Simulation summary

[r²SCAN] Cr3Y2O12 [Pba2]: ΔH_f = -2.49 eV per atom
[r²SCAN+rVV10] K5RbBr6 [C2/m]: ΔH_f = -1.98 eV per atom
[r²SCAN] Al2Zr3 [P4/mbm]: ΔH_f = -0.44 eV per atom; vs expt.: Al2Zr3 (tetragonal Al2Zr3 type (tP20), P42/mnm): formation enthalpy = -245 kJ/mol (298 K, solution calorimetry in liquid Al)
[r²SCAN] Ba2VN3 [Cmce]: ΔH_f = -1.30 eV per atom
[r²SCAN] V2W2Al [C2/m]: ΔH_f = -0.11 eV per atom
[r²SCAN+U] GaInCuO4 [R3m]: ΔH_f = -1.64 eV per atom
[r²SCAN] La5Ru2Zn [I4/mcm]: ΔH_f = -0.29 eV per atom
[r²SCAN] CaBO3H [P2_1]: ΔH_f = -2.57 eV per atom
[r²SCAN] Ta3Y7O18 [P-1]: ΔH_f = -3.65 eV per atom
[r²SCAN] Ba2Ga4AlGe3 [P-4m2]: ΔH_f = -0.39 eV per atom
[r²SCAN] GaCoFe3 [Cm]: ΔH_f = -0.12 eV per atom
[r²SCAN] AlRhMg2 [P4mm]: ΔH_f = -0.48 eV per atom